DFT results

r2SCAN+rVV10 gives a (011) slab of monoclinic Ag2MgSiS4 (Pc, No. 7) (remark: perhaps lowered by a distortion) a surface energy per unit area of 0.49 J m⁻².
r2SCANh gives orthorhombic CaMnO3 (Pnma, No. 62) a theoretical minimum vertical gap between the valence and conduction bands of 2.44 eV, a density ρ of 4.68 g/cc and a formation energy ΔEcp relative to the most competing phases of 9 meV atom⁻¹. In experiments on CaMnO3 (Pnma), the band gap is 1.55 eV (onset of optical conductivity).
r2SCAN+rVV10 gives B1 YSb a formation energy of -1.41 eV atom⁻¹. In experiments on it, the formation enthalpy is -50 kcal/mol (NaCl type).
the study of a defect in HSE06 (with r2SCAN's lattice and size correction) predicts that interstitial H in AgHg2AlS4 (I-42m) has a formation energy of interstitial H⁺ at the valence band maximum (HSE06, relative to H2 gas) of -0.18 eV.
r2SCAN gives Mg2Nb2VO8 (C2/c) a cell volume per atom of 11.1 Å^3/atom.
the RPA on parting layers (on PBEsol's orbitals, with rev-vdW-DF2's spacing and relaxation) predicts that hexagonal Bi2Ge2Te5 (P-3m1, No. 164) has a RPA exfoliation energy of 14.9 meV/Å².
r2SCAN predicts that rhombohedral Tb2SeS (R3m, No. 160) (remark: 4f moments left out) has a magnetization M of 0.00 μB per atom.
r2SCAN gives a (010) slab of monoclinic Cs3AcF6 (P2_1/c, No. 14) a surface energy per unit area of 0.23 J m⁻².